reaction CHFI2(g) + e⁻ → CFI2⁺(g) + H⁻(g) + e⁻ by CCSD(T)//ωB97X-D3(BJ) (remark: not checked against measurements) -> thermochemical reaction threshold ΔE(0 K) 10.93 eV
gas-phase dissociation MgCl(OSiMe3)⁻ → Mg(OSiMe3)⁻ + Cl by ωB97M-V//ωB97X-D3(BJ) (remark: not checked against measurements) -> energy of dissociation at 0 K 4.16 eV
polar orthorhombic Hf0.5Zr0.5O2 with Si substituting for 6.25% of the cations, cell and ions relaxed to zero stress, single Hf15Zr15Si2O64 SQS cell, single-domain state, 1 along the long axis, 3 along P measured from the fluorite phase by LDA (remark: not checked against measurements) -> elastic constant C44 69 GPa, elastic constant C55 37 GPa, elastic constant C66 99 GPa
Ge(100)-(2×1), with one Cl on each dimer atom, etch step H(g) → H (on its neighbour Ge), with the surface's Ge-Ge parted (the first reaction of H• near the Ge-Ge back bond of (*Ge)2(*GeCl)GeCl), 1.28 nm² cell by r2SCAN+rVV10 (remark: the saddle may be that of another motion) -> interatomic Ge-H distance in the activated complex (bond made by the reaction) 4.48 Å, ω_imag at the TS, lower bound on its absolute value 109 1/cm
nonpolar o-phase (Pbcn) Hf0.5Zr0.5O2 (110) film with 6 layers of metal ions and vacuum on both sides, 5.0 x 5.7 x 5.2 Å reference cell for hkl, interleaved Hf and Zr planes, uncovered surfaces by one-shot HSE06 on r2SCAN+rVV10 orbitals and geometries (remark: not checked against measurements) -> surface energy γ (mean of both faces) 1.42 J/m², energy difference E − Em (m: bulk monoclinic P21/c phase) 372.5 meV per cation, ΔE_bulk of the parent phase relative to the m-phase (P21/c) 82.6 meV per cation
hydroxylated wurtzite ZnO(0001), with 5.6 bridging OH per nm², reaction O-H* + GaEt3 → O-GaEt2* + C2H6 (first ligand exchange), 1.08 nm² cell by transition-state theory on r2SCAN+rVV10 (remark: this method missed its lab check on barriers; the polar slab has an unscreened field) -> log10 of the rate constant in s⁻¹ from an intermediate at 100 °C 0.9, log10 of the rate constant in s⁻¹ from an intermediate at 200 °C 3.4, log10 of the rate constant in s⁻¹ from an intermediate at 300 °C 5.0, log10 of the rate constant in s⁻¹ from an intermediate at 400 °C 6.1
Ag5Sr (space group P6/mmm) by r2SCAN (remark: not checked against measurements) -> squared Drude plasma frequency (ħω_p)² along a 30.2 eV², ħ²ω_p² (Drude, E ∥ c) 67.6 eV²
gaseous PdF4, name: palladium tetrafluoride by B2GP-PLYP-D3(BJ)//ωB97X-D3(BJ) (remark: the singlet is spin-contaminated, so the true gap is probably about twice this) -> singlet–triplet splitting ΔEST (singlet minus triplet, no ZPE) 0.24 eV
clean Si0.75Ge0.25(001)-2×1, band of the symmetric stretch of H bonded to two Si (one mode per cell) at the reacting site after the step Si2H6(g) → Si2H5* + H* (at the two atoms of one dimer (bare Si and bare Si)), computational cell 2.4 nm² in area by rev-vdW-DF2 (remark: not checked against measurements; the product may have lower forms) -> out-of-plane IR intensity per cell 14 km/mol
a rearranged form of bare β-Si3N4(0001), after replacing 2 N by 3 O at 1.3 places per nm², 1.50 nm² cell by r2SCAN+rVV10 (remark: a rebuilt layer, which a real surface needn't reach) -> mean net atomic charge (Bader) before modification, surface Si that gains 1 added O neighbors 3.12 e, ⟨q_Bader⟩ after modification, surface Si coordinated by 1 added O 3.23 e, mean Si–N back-bond length before modification, for back bonds that stay intact, surface Si bonded to 1 of the added O 1.750 Å, average length of the unbroken Si–N back bonds after surface modification, for surface Si atoms with 1 added O attached 1.734 Å
adsorbed Rh(C2H5)F2 on Al/Rh-terminated RhAl(110) by RPBE//rev-vdW-DF2 (remark: the same calculation in rev-vdW-DF2 missed its lab check) -> E_f (vs. Rh(s), CH4(g), HF(g), H2(g)) 1.45 eV
cubic indium sesquioxide, P(i) center by r2SCAN -> phosphorus Bader net charge at a total defect charge of +5 3.86 e, phosphorus Bader net charge at a total defect charge of +3 2.38 e
D022 Al3Ti(112) / 4 atomic planes of hcp Ru(0001) / D022 Al3Ti(112) junction, films in order from the bottom, supercell of 3/13/3 surface cells, strained ≤ 2.6% to match, close-packed rows of each film at 19° then 19° to those of the film below, lower and upper leads as twin variants by PBEsol + Landauer transport (remark: the same calculation in r2SCAN missed its lab check on sharp joins of pure metals; an idealized interface) -> resistance–area product (RA) 2.75 fΩ m², average electron reflection coefficient 58.4 %, Landauer–Büttiker conductance per unit area 0.2128 ×10¹⁵ S/m²
pair of neutral Ne and Ge atoms in vacuum, ΔE = E_pair − ΣE_atom, lowest electronic state identified by scalar-relativistic LDA (remark: not checked against measurements) -> pair potential V(r) at r = 1 Å 47.75 eV, pair potential V(r) at r = 1.1 Å 28.76 eV, pair potential V(r) at r = 1.2 Å 17.61 eV, pair potential V(r) at r = 1.3 Å 10.95 eV, pair potential V(r) at r = 1.4 Å 6.906 eV, pair potential V(r) at r = 1.5 Å 4.391 eV
amorphous Ga-Zn oxide (Ga:Zn = 1:2), Zn atom (neighbours O at 1.82, 1.93 and 2.05 Å; nearest metal Zn at 2.51 Å; 2.3 Å from the defect) at an O vacancy (charge +1; the missing O was bonded to 1 Ga and 3 Zn; nearest metals Zn at 2.0 Å, Zn at 2.1 Å, Zn at 2.3 Å, Zn at 3.0 Å and Ga at 3.0 Å) by HSE06 on r2SCAN geometries (remark: a learned potential made the glass; this form is never the stable one in HSE06) -> site-projected s spin magnetisation (PAW sphere) 0.022 electrons, p-projected spin density integrated over the atomic PAW sphere 0.040 electrons, d-projected spin population within the atomic PAW sphere 0.014 electrons
bare TiN(100) slab, reaction MoO2Cl2 → MoO2Cl* + Cl* at a full inhibitor layer of pyridine (bound by pyridine → C5H4N* + ½ H2; 4.5 per nm²), 1.78 nm² of surface per supercell by r2SCAN+rVV10 (remark: not checked against measurements) -> ΔE, separated reactants → adsorbed products -1.96 eV
Mg-Hf co-doped wurtzite AlN with 16.7% Mg and 16.7% Hf on the cation sites, zero external stress, random alloy modelled by one Al32Mg8Hf8N48 SQS, no domain walls by PBEsol (remark: the same calculation in r2SCAN+rVV10 missed its lab check) -> piezoelectric coefficient d33 20.0 pm/V, piezoelectric coefficient d31 -7.2 pm/V, piezoelectric coefficient d15 -3.3 pm/V, substrate-clamped piezoelectric response d33,f along c 11.72 pm/V
Cu2GeLi (space group Fm-3m), structure optimized with r2SCAN by r2SCAN -> Sharvin conductance per unit area through the (001) plane 0.811 ×10¹⁵ S/m², Sharvin conductance per unit area through the (110) plane 0.791 ×10¹⁵ S/m², Sharvin conductance per unit area through the (111) plane 0.807 ×10¹⁵ S/m²
rock-salt YS (space group Fm-3m), r2SCAN structure by HSE06 + Boltzmann transport with a constant relaxation time (remark: the same calculation in r2SCAN missed its lab check on Hall coefficients for a constant mean free path) -> ordinary RH (295 K, B → 0) -2.24 ×10⁻¹⁰ m³/C
NiAl (nickel monoaluminide) (space group Pm-3m), free-standing (110) slab, 0.61 nm thick,, 3 ML thick by PBEsol on rescaled r2SCAN geometries -> DOS at EF 0.519 states/(eV atom)
SiMe3(NMe2) adsorbed on fluorinated anatase TiO2(101), with 5.2 terminal F and 5.2 bridging F per nm², 0.86 intact molecules per nm² by HSE06-D3//r2SCAN+rVV10 (remark: not checked against measurements; its spin isn't that in which it was relaxed; the program warned about an electronic state; the gap nearly closes, so it's sensitive to the cell and method) -> binding energy to the surface (negative if bound) -0.62 eV
HfMo2 (space group Fd-3m) by LAK (remark: not checked against measurements) -> total Fermi surface area, summed over both spins 24.7 Å⁻², Fermi velocity averaged over the Fermi surface 6.68 ×10⁵ m/s, DOS at EF 0.456 states/(eV atom)
amorphous InGaZnO4 of low density (4.75 g/cm³), In atom (bonded to 6 O; to 5 O without the defect; 2.81 Å from the defect) at interstitial H (charge +1; as a hydroxyl; nearest metals Zn at 2.4 Å, Ga at 2.5 Å, Ga at 2.6 Å, In at 2.8 Å and In at 3.0 Å) by r2SCAN (remark: such values missed their lab check, which had only other elements; a learned potential made the glass; includes a lasting rearrangement of the glass) -> ¹¹⁵In nuclear quadrupole coupling constant (C_Q) 238 MHz, electric-field-gradient (EFG) asymmetry η 0.89
NiSi2 (space group Fm-3m) by rev-vdW-DF2 -> mean atomic volume 13.4 Å^3/atom [observed: volume 13.17 Å³/atom (diffraction)]
cleavage of adsorbed C2H6 into 2 surface-bound CH3 fragments on the Si-terminated (210) facet of TiSi (unit cell with b < c < a) by RPBE//rev-vdW-DF2 (remark: the reactant is unbound in this method, so this means little) -> reaction barrier measured from the adsorbed reactant 2.85 eV
Ir (iridium) (space group Fm-3m), step running along the [010] direction on the (100) facet, one atomic layer in height, derived from (501) without reconstruction, steps separated by terraces of width 9.6 Å by RPBE on rescaled PBEsol geometries (remark: such dipoles came out smaller than the few measured ones) -> step dipole per period along the edge (positive values lower the work function) 0.276 D
HfO2 (space group Pca21), C on O's site, charge +3, spin 1/2, on the O site with 4 Hf at a mean 2.18 Å, about C1 symmetry, nucleus: O with 1 C at 1.39 Å and 3 Hf at 2.18 to 2.32 Å, 1.39 Å from the atom with the most spin by r2SCAN on HSE06 geometries (remark: the electron may be partly the host's own) -> ¹⁷O CQ -6.73 MHz, Voronoi atomic spin population ρ 0.085 electrons
a single Zn adatom on bare θ-TaN(0001), ending in Ta by rev-vdW-DF2 -> adatom–Ta bond length (shortest) at the most stable site 2.70 Å, vertical distance above the outermost atom of the clean surface, at the minimum-energy site 2.08 Å, Bader charge at the lowest-energy site -0.16 e, absolute Hirshfeld spin moment of the adatom at its most stable site 0.00 μ_B
GaP (gallium(III) phosphide) (space group F-43m), Lomer dislocation, Burgers vector 1/2⟨110⟩, line along ⟨110⟩, glide plane (001), core structure: 5/7 ring, dipole array with cores 19 Å apart by r2SCAN (remark: not checked against measurements; the crystal between the cell's cores is strongly sheared) -> shortest Ga–P bond in the Ga dislocation core 2.27 Å, largest Ga–P bond distance at the Ga core 2.62 Å, Ga-Ga bond length at the Ga core 2.42 Å
gas-phase dissociative electron attachment e⁻ + AlCl(OSiMe3) → AlCl⁻ + OSiMe3 by B2GP-PLYP-D3(BJ)//ωB97X-D3(BJ) (remark: not checked against measurements) -> thermochemical reaction threshold ΔE(0 K) 3.71 eV
SiGe (space group F-43m) doped with 2.2×10²⁰ cm⁻³ Al occupying 0.926% of the Si sublattice, ordered alloy, periodic dopants in charge state q = 0, undoped lattice parameters from r2SCAN, w/o SOC by r2SCAN (remark: not checked against measurements) -> doping-induced valence band edge shift (aligned at the host cores) 0.037 eV, remaining spectral weight at the top of the valence band 98 %, Al character of the VBM 0.8 %, energy shift of the bottom of the conduction band on doping, with the cores of the host atoms lined up 0.016 eV, retained spectral weight at the conduction band minimum (CBM) 99 %, proportion of the CBM wavefunction residing on Al 0.2 %
clean Si(100)-p(2×2) with buckled dimers, Si atom (in Br3Si; bonded to 3 Br, and to Si of the surface) of reacted SiBr4 (split into Br3Si (on Si) and Br (on Si)), coverage = 0.85/nm2 by PBEsol ΔSCF on r2SCAN+rVV10 geometries (remark: its lab check passed, but had no case like this; other products may be lower) -> Si 2p3/2 binding energy (referenced to the vacuum level of the adsorbate-free surface, calibrated to one measured line) 106.91 eV, EB(Si 2p3/2) − EB(substrate Si 2p3/2) 2.57 eV